Calculated properties

1. beta-brass (CuZn) in Pm-3m, under biaxial strain of -3.6% in the (110) plane: GGA-PBEsol volume 11.8 Å³/atom; vs experiment: unstrained CuZn (Pm-3m): volume 12.77 Å³/atom (diffraction)
2. hexagonal V4ZnPbC2 in P-6m2: GGA-PBE volume 13.3 Å³/atom
3. tetragonal BaPt2S3 in P4_12_12: GGA-PBE hole mass (harmonic mean over directions) 1.102 m_e
4. cubic CaZrO3 in Pm-3m: GGA-PBE (remark: doubtful) hole mass (harmonic mean over directions) 1.314 m_e
5. orthorhombic W3Mo2 in Fmmm, under biaxial strain of -1% in the (001) plane: revTPSS density of states within about 0.2 eV of the Fermi level 0.497 states/eV per atom
6. Sn2Pb2SSe3 in Pm, at 2 GPa: SCAN mean electron effective mass 0.22 m_e
7. hexagonal Y3TiO6 in P-62m, under biaxial strain of +1.5% in the (0001) plane: MACE-MPA-0 (machine-learned potential) volume 17.9 Å³/atom
8. rhombohedral CoNiC2O6 in R-3: PET-OMat-S (machine-learned potential) (remark: without LO-TO splitting) highest zone-center phonon frequency 1392 cm-1